Within LDA, 5L-WS<sub>2</sub> in the AbA/BaB/AcA/CbC/BcB stacking configuration (sites labeled bottom to top, uppercase for anions and lowercase for cations) (remark: not checked against measurements) is found to have a calculated band gap of 0.90 eV.
w-ZnO with a 180° domain wall on (10-10) (IDB* model of the zigzag inversion domain boundary, ε<sub>11</sub> = ε<sub>22</sub> = +1% (3 = polar axis)) was studied in r2SCAN+rVV10 (remark: not checked against measurements; small changes of the gap are unreliable), where its calculated band gap (of a single domain, on the supercell's k-mesh) equals 1.22 eV, its calculated band gap (with the walls, on the supercell's k-mesh) equals 1.21 eV, its valence band edge relative to a single domain's equals 0.03 eV and its conduction band edge relative to a single domain's equals 0.02 eV.
P42/nmc tetragonal HfO<sub>2</sub> containing 6.25% cerium on the metal sites (epitaxially strained to the (111) plane of the polar phase at +2% biaxial strain, in its own lowest-energy orientation, single Hf<sub>30</sub>Ce<sub>2</sub>O<sub>64</sub> SQS) was studied in HSE06 on r2SCAN+rVV10 geometries (remark: not checked against measurements; the tetragonal cell is distorted, and is tetragonal only on average), where its calculated band gap (counting any defect levels) equals 4.02 eV.
Within r2SCAN+rVV10, Hf-doped rutile TiO<sub>2</sub> (3 Hf replacing Ti in 8 formula units) (one quasi-random cell, stress-free, space group Imm2) (remark: not checked against measurements) is found to have a calculated band gap of 2.72 eV.
Within HSE06, monoclinic (P21/c) ZrO2 with Ca on 9.38% of the cation sites and compensating vacancies on 4.69% of the O sites (stress-free, one quasi-random Zr29Ca3O61 cell) (remark: not checked against measurements) is found to have a calculated band gap (counting any defect levels) of 5.24 eV.
Hf<sub>0.5</sub>Zr<sub>0.5</sub>O<sub>2</sub> + 6.25 at.% Ge (cation basis), orthorhombic Pbca, antipolar (unstressed, disorder represented by a single Hf<sub>15</sub>Zr<sub>15</sub>Ge<sub>2</sub>O<sub>64</sub> quasirandom cell) was studied in r2SCAN (remark: not checked against measurements), where its calculated band gap (counting any defect levels) equals 3.98 eV.
Within HSE06 on r2SCAN+rVV10 geometries, polar orthorhombic (Pca21) Hf0.5Zr0.5O2 with Ca on 3.12% of the cation sites, compensating vacancies on 1.56% of the O sites and uncompensated vacancies on 1.56% of the O sites (stress-free, one quasi-random Zr16Hf15CaO62 cell, uniform polarization reversal through the tetragonal structure) is found to have a calculated band gap (at the transition state) of 2.30 eV.
Within r2SCAN+rVV10, Al-substituted polar orthorhombic Hf<sub>0.5</sub>Zr<sub>0.5</sub>O<sub>2</sub> with Al on 6.25% of cation sites and 1.56% of the O sites vacant to compensate it (epitaxially strained to the (111) plane of the polar phase at +1% biaxial strain, in its own lowest-energy orientation, single Hf<sub>15</sub>Zr<sub>15</sub>Al<sub>2</sub>O<sub>63</sub> SQS) (remark: not checked against measurements) is found to have a calculated band gap (counting any defect levels) of 3.98 eV.
Within LDA, polar orthorhombic (Pca21) Hf0.5Zr0.5O2 with Ce on 6.25% of the cation sites ((111) film at -3% biaxial strain, one quasi-random Hf15Zr15Ce2O64 cell) (remark: not checked against measurements) is found to have a calculated band gap (counting any defect levels) of 2.27 eV.
Within HSE06 on r2SCAN+rVV10 geometries, Hf<sub>0.5</sub>Zr<sub>0.5</sub>O<sub>2</sub> with the monoclinic P21/c structure, Sr acceptors on 3.12% of the cation sublattice, O-site vacancies (1.56%) providing charge compensation (epitaxially strained to the (111) plane of the polar phase at +1% biaxial strain, in its own lowest-energy orientation, single Zr<sub>16</sub>Hf<sub>15</sub>SrO<sub>63</sub> SQS) (remark: not checked against measurements) is found to have a calculated band gap (counting any defect levels) of 5.15 eV.
ZnO (wurtzite), Li content 25% and B content 25% of cation sites (unstressed, disorder represented by a single Zn<sub>24</sub>Li<sub>12</sub>B<sub>12</sub>O<sub>48</sub> quasirandom cell) was studied in HSE06 (remark: this method missed its lab check), where its calculated band gap (counting any defect levels) equals 3.59 eV.
In experiments on LaScO3 (Pnma), the band gap is 6.0 eV (onset of optical conductivity). Within HSE06 on r2SCAN+rVV10 geometries, orthorhombic perovskite lanthanum scandium oxide is found to have a calculated band gap of 5.87 eV.
Within DD-PBE0 on r2SCAN+rVV10 geometries, a (001) TiO<sub>2</sub>/SnO<sub>2</sub> SL (anatase) (fully relaxed P-4m2 cell, repeat of 3 + 1 cation layers) (remark: not checked against measurements) is found to have a calculated band gap of 3.66 eV.
Si-doped rocksalt AlN with Si on 6.25% of cation sites and charge-compensating cation vacancies on 2.08% (unstressed, disorder represented by a single Al<sub>44</sub>Si<sub>3</sub>N<sub>48</sub> quasirandom cell) was studied in HSE06 on r2SCAN+rVV10 geometries (remark: this method missed its lab check), where its calculated band gap (counting any defect levels) equals 5.49 eV.
Ga-doped wurtzite Al<sub>0.75</sub>Sc<sub>0.25</sub>N with Ga on 25% of cation sites (unstressed, one Al<sub>24</sub>Sc<sub>12</sub>Ga<sub>12</sub>N<sub>48</sub> SQS, uniform polarity inversion across the flat-layer hexagonal state) was studied in HSE06 on r2SCAN+rVV10 geometries, where its calculated band gap (at the transition state) equals 3.22 eV.
(In, Cl) co-doped anatase TiO<sub>2</sub> (2 In_Ti + 2 Cl_O in 8 f.u.) (stress-free Cm structure, most stable atomic arrangement found) was studied in HSE06 on r2SCAN+rVV10 geometries (remark: not checked against measurements; the anatase cell is probably only metastable), where its calculated band gap equals 4.47 eV.
wurtzite GaN with Gd on 16.7% of the cation sites ((0001) film at -2% biaxial strain, one quasi-random Ga40Gd8N48 cell) was studied in HSE06 on r2SCAN+rVV10 geometries (remark: this method missed its lab check; 4f levels left out), where its calculated band gap (counting any defect levels) equals 3.13 eV.
Ca-substituted Pbca ZrO<sub>2</sub> (3.12% of cation sites) carrying both compensating (1.56%) and uncompensated (1.56%) vacancies on the O sublattice (unstressed, disorder represented by a single Zr<sub>31</sub>CaO<sub>62</sub> quasirandom cell) was studied in HSE06 on r2SCAN+rVV10 geometries (remark: not checked against measurements), where its calculated band gap (counting any defect levels) equals 2.31 eV.
Within r2SCAN, Cd-substituted polar orthorhombic ZrO<sub>2</sub> with Cd on 9.38% of cation sites and 4.69% of the O sites vacant to compensate it (unstressed, disorder represented by a single Zr<sub>29</sub>Cd<sub>3</sub>O<sub>61</sub> quasirandom cell) (remark: not checked against measurements; the polar phase is strongly distorted) is found to have a calculated band gap (counting any defect levels) of 3.80 eV.
polar orthorhombic (Pca21) HfO2 ((101) film at -3% biaxial strain, uniform polarization reversal through the tetragonal structure) was studied in HSE06 on r2SCAN+rVV10 geometries (remark: the tetragonal structure is no minimum here, so the path may pass by others), where its calculated band gap (at the transition state) equals 6.36 eV.
Within HSE06 on r2SCAN+rVV10 geometries, rutile TiO2 with 1 Y for Ti and 1 Ta for Ti in 16 formula units (lowest arrangement found, stress-free, space group Cm) (remark: not checked against measurements; the rutile cell can't hold a distortion that may lower it) is found to have a calculated band gap of 3.37 eV.
Within HSE06, Y,Gd-codoped t-ZrO<sub>2</sub> (P42/nmc) with 6.25% Y and 6.25% Gd on the cation sublattice and 3.12% of O sites vacant for charge compensation (unstressed, disorder represented by a single Zr<sub>28</sub>Y<sub>2</sub>Gd<sub>2</sub>O<sub>62</sub> quasirandom cell) (remark: not checked against measurements; the tetragonal cell is distorted, and is tetragonal only on average; 4f levels left out) is found to have a calculated band gap (counting any defect levels) of 5.61 eV.
Within DD-PBE0 on r2SCAN+rVV10 geometries, perovskite SrTiO3 with 4 Ba for Sr in 8 formula units (one quasi-random cell, (001) film at 0% biaxial strain, space group Cc) (remark: not checked against measurements; for one orientation of the dopants) is found to have a calculated band gap of 3.58 eV.
Sc/Mo co-substituted ZrO<sub>2</sub> (monoclinic, P21/c) with cation fractions of 6.25% and 3.12%, respectively (unstressed, disorder represented by a single Zr<sub>29</sub>Sc<sub>2</sub>MoO<sub>64</sub> quasirandom cell) was studied in PBEsol (remark: not checked against measurements), where its calculated band gap (counting any defect levels) equals 1.84 eV.
Within HSE06, polar Pca2₁ HfO<sub>2</sub> with cation-site fractions of 6.25% Lu and 6.25% Ta (unstressed, disorder represented by a single Hf<sub>28</sub>Lu<sub>2</sub>Ta<sub>2</sub>O<sub>64</sub> quasirandom cell) (remark: not checked against measurements) is found to have a calculated band gap (counting any defect levels) of 5.42 eV.
Within r2SCAN+rVV10, polar orthorhombic (Pca21) ZrO2 with Sr on 6.25% of the cation sites and compensating vacancies on 3.12% of the O sites ((001) film at -2% biaxial strain, one quasi-random Zr30Sr2O62 cell) (remark: not checked against measurements) is found to have a calculated band gap (counting any defect levels) of 4.02 eV.
Within r2SCAN+rVV10, In-doped wurtzite GaN with In on 8.33% of cation sites ((0001) thin film under +3% biaxial strain, one quasirandom Ga<sub>44</sub>In<sub>4</sub>N<sub>48</sub> supercell) (remark: the same calculation in HSE06 missed its lab check) is found to have a calculated band gap (counting any defect levels) of 1.71 eV.
Within HSE06 on r2SCAN+rVV10 geometries, a rutile TiO<sub>2</sub> supercell (8 formula units) with 2 V substituting for Ti and 2 N for O (most stable configuration found, fully relaxed cell, P1 symmetry) (remark: not checked against measurements) is found to have a calculated band gap of 2.78 eV.
Within HSE06 on r2SCAN+rVV10 geometries, ZrO<sub>2</sub> with the monoclinic P21/c structure, Ca acceptors on 3.12% of the cation sublattice, O-site vacancies (1.56%) providing charge compensation (epitaxially strained to the (001) plane of the polar phase at -2% biaxial strain, in its own lowest-energy orientation, single Zr<sub>31</sub>CaO<sub>63</sub> SQS) (remark: not checked against measurements) is found to have a calculated band gap (counting any defect levels) of 5.26 eV.
Within r2SCAN, GaN (wurtzite), Be content 8.33% and Zr content 8.33% of cation sites (unstressed, disorder represented by a single Ga<sub>40</sub>Be<sub>4</sub>Zr<sub>4</sub>N<sub>48</sub> quasirandom cell) (remark: the same calculation in HSE06 missed its lab check) is found to have a calculated band gap (counting any defect levels) of 2.42 eV.
Within r2SCAN+rVV10, cubic zinc-blende GaN with 16.7% of the cations substituted by Dy (unstressed, disorder represented by a single Ga<sub>40</sub>Dy<sub>8</sub>N<sub>48</sub> quasirandom cell) (remark: the same calculation in HSE06 missed its lab check; 4f levels left out) is found to have a calculated band gap (counting any defect levels) of 2.22 eV.
Within LDA, GaN (wurtzite), Mg content 8.33% and Nb content 4.17% of cation sites (unstressed, disorder represented by a single Ga<sub>42</sub>Mg<sub>4</sub>Nb<sub>2</sub>N<sub>48</sub> quasirandom cell) (remark: the same calculation in HSE06 missed its lab check) is found to have a calculated band gap (counting any defect levels) of 2.06 eV.